Computed values

Compound & Space group & Case & Method & Remark & Result & measured \\
\hline
Au5In & R32 & - & OFR2 & doubtful: it includes the strain energy of another functional's geometry & E$_{f}$ -0.1 eV/atom & - \\
PdAg$_{3}$ & Pmmn & (100) slab, film thickness 9.3 Å & BLYP & - & specific surface energy 0.6 J m-2 & - \\
Nb$_{2}$Fe$_{3}$Co & R$\bar{3}$m & Ni-for-Co substitution (Ni$_\text{Co}$), sublattice concentration 1/4 & r²SCAN & - & substitutional energy 0.2 eV & - \\
K5AuBi2 & R-3m & Cs substituting for K (next to 6 Bi and 8 K), 1 in 20 & LDA & doubtful: it includes the strain energy of another functional's geometry & substitutional energy 0.0 eV & - \\
V$_{4}$WIr$_{5}$ & P4/mmm & (110) slab, film thickness 3.9 Å & HSE06 & - & work function 4.7 eV & - \\
Ba$_{2}$CuZn & P6$_{3}$/mmc & Cd-for-Cu substitution (Cd$_\text{Cu}$), sublattice concentration 1/8 & GAM & - & mean density of states in a window of roughly ±0.4 eV centred on E$_{F}$ 0.928 states/eV per atom & - \\
NiSiP2 & P-4m2 & neutral Si-on-P antisite, 32-atom cell, from the pure elements & SevenNet-0 (machine-learned potential) & - & formation energy 0.6 eV & - \\
MoSTe & P$\bar{6}$m2 & Bi-for-Te substitution (Bi$_\text{Te}$), sublattice concentration 1/8 & BEEF-vdW & - & computed HOMO-LUMO energy gap ΔE$_{HL}$ 0.000 eV & - \\
tetragonal Pb$_{3}$O$_{4}$ & - & - & MACE-MPA-0 (machine-learned potential) & - & E$_{f}$ -1.2 eV/atom & formation enthalpy = -718.6 kJ/mol (298 K, Kubaschewski thermochemical tables) \\
Cd$_{5}$HgS$_{2}$Te$_{4}$ & P3m1 & Bi-for-Te substitution (Bi$_\text{Te}$) (site 4 of 4), sublattice concentration 1/12 & HSE06 & - & computed largest eigenvalue gap in the neighborhood of the Fermi level 0.347 eV; computed HOMO-LUMO energy gap ΔE$_{HL}$ 0.000 eV & - \\
Na$_{2}$Ga$_{2}$GeS$_{6}$ & Fdd2 & - & LDA & - & computed largest eigenvalue gap in the neighborhood of the Fermi level 2.490 eV; computed HOMO-LUMO energy gap ΔE$_{HL}$ 2.490 eV & band gap = 3.1 eV \\
ordered InP$_{0.25}$As$_{0.25}$Sb$_{0.5}$ & Amm2 & Te-for-As substitution (Te$_\text{As}$), sublattice concentration 1/4 & HSE06 & - & computed HOMO-LUMO energy gap ΔE$_{HL}$ 0.000 eV & - \\
BaNiO3 & P63mc & Ni-site As, 1 in 6 & r²SCAN & - & total spin magnetic moment of the cell 1 μB; highest spin magnetic moment among all atomic sites 0.478 μB & - \\
LaTiPO & P4/nmm & Zr-for-La substitution (Zr$_\text{La}$), sublattice concentration 1/8 & PBEsol & - & mean density of states in a window of roughly ±0.4 eV centred on E$_{F}$ 0.532 states/eV per atom & - \\
NaSrVF$_{6}$ & P312 & neutral vanadium self-interstitial, 27-atom supercell, referenced to the pure elements & HSE06 & doubtful: it includes the strain energy of another functional's geometry & formation energy 0.7 eV & - \\
Hf$_{3}$Si$_{2}$ & P4/mbm & Cd-for-Hf substitution (Cd$_\text{Hf}$) (4-fold site), 8.33% Cd-doped & r2SCAN+rVV10 & - & mean density of states in a window of roughly ±0.4 eV centred on E$_{F}$ 0.479 states/eV per atom & - \\